- Cs2RbScF6 (space group Fm-3m), on the lattice of Cs2RbAlF6: TM calculated lowest direct bandgap 7.494 eV
- tetragonal MoFe₂AlN (space group No. 123): r2SCAN net magnetic moment μ 0.81 Bohr magnetons per atom
- hexagonal Zr₆PtBi₂ (space group No. 189): SevenNet-l3i5 (machine-learned potential) G_Hill 23.51 GPa, VRH Young's modulus 65.68 GPa, C11 143.3 GPa, C12 105.7 GPa, C13 91.84 GPa, C33 111.2 GPa
- CsRbLiGaH6 (space group P3m1): PBEsol Debye characteristic temperature from elastic data 276.4 K
- NbSn2PtSe8 (space group P2/m): HSE12s calculated bandgap energy 0.00 eV
- orthorhombic In₂GaP₃ (space group No. 36): PBEsol (remark: doubtful: two programs disagree under PBEsol) formation energy -0.25 eV/atom
- tetragonal Sc₂Ag₃ (space group No. 139), external pressure of 2.5 GPa: HSE06 density of states within about 0.2 eV of the Fermi energy 0.469 states/eV per atom
- orthorhombic ordered Mg₀.₅Zn₀.₅O (space group No. 59), external pressure of 12 GPa: r2SCAN volume 9.0 Å³/atom
- L12 TiPd3 (space group Pm-3m), +3% uniaxial strain along [111]: WC (remark: doubtful: the average over energy may be far from the value at the Fermi level itself, and can even change the other way) density of states within about 0.2 eV of the Fermi energy 0.623 states/eV per atom, ⟨vF⟩ 1.984 10⁵ m/s
- ZnTa2O6 (space group C2/m): HSE06 (remark: doubtful) mh* (harmonic average over directions) 1.891 m_e
- cubic Gd₃GaO (space group No. 221): PBEsol (remark: not the ground state) cell parameter a 4.698 Å, density 8.927 g/cm³, nearest-neighbor distance averaged over all atoms 2.544 Å, average distance d_avg from O to the 6 nearest atoms 2.349 Å
- orthorhombic Ga₂AlPAs₂ (space group No. 44): PBEsol+D3(BJ) electron band mass 0.09 m_e
- tetragonal ordered Mg₀.₇₅Zn₀.₂₅O (space group No. 123): PBEsol calculated lowest direct bandgap 3.533 eV
- monoclinic Sc₃Se₂S₂ (space group No. 12): SevenNet-l3i5 (machine-learned potential) formation energy -1.85 eV/atom
- rhombohedral Ca₂CdTeO₆ (space group No. 146): PBEsol volume 13.2 Å³/atom
- tetragonal V₄Ru₆ZnIn (space group No. 139): PBEsol density of states within about 0.4 eV of the Fermi energy 0.816 states/eV per atom, G_Hill 105.1 GPa, VRH Young's modulus 274.7 GPa, V₂Ru₃Zn–V₂Ru₃In mixing energy (P4/mmm endmembers as reference) 3.540 meV per atom, polycrystalline Poisson's ratio ν (Hill average) 0.307, longitudinal acoustic velocity (polycrystalline average) 6.140 km/s
- rhombohedral Au₃AgZn₄ (space group No. 166), [0001], [112̄0] shear strain component = +2.25%: r2SCAN nearest-neighbor distance averaged over all atoms 2.685 Å, min. Zn–1NN distance 2.672 Å, longest center-to-vertex distance in the Zn coordination polyhedron 3.179 Å
- Ag2TiCrS4 (space group P2/m), on the lattice of Na2TiCrS4: r2SCAN density of states within about 0.2 eV of the Fermi energy 0.379 states/eV per atom, degree of spin polarisation around EF 99.99 %, highest spin magnetic moment among all atomic sites 3.114 Bohr magnetons
- epsilon-elemental iron: HSE06 volume 9.6 Å³/atom; vs experiment: Fe (Im-3m): volume 11.73 Å³/atom (diffraction)
- orthorhombic TiVWSi₆ (space group No. 42): r2SCAN calculated bandgap energy 0.00 eV
- orthorhombic Hg₃STe₂ (space group No. 36): PBEsol (remark: without LO-TO splitting) highest-frequency Γ mode without LO–TO splitting 254 cm⁻¹
- rhombohedral ordered Ba₀.₅Sr₀.₅SO₄ (space group No. 148): HISS+SOC (remark: without LO-TO splitting) highest-frequency Γ mode without LO–TO splitting 1241 cm⁻¹
- tetragonal VCu₂Pd (space group No. 139): r2SCAN density of states within about 0.4 eV of the Fermi energy 0.666 states/eV per atom, highest zone-center phonon frequency of the computed cell 272.9 cm⁻¹, VCu₃–VPd₃ mixing energy (P4/mmm endmembers as reference) -51.40 meV per atom
- Pb2Hg2ZnS5 (space group I-4m2), on the lattice of Cd2Hg2ZnS5: r2SCAN lowest Γ-point phonon frequency excluding acoustic modes (imaginary reported as negative) -78.06 cm⁻¹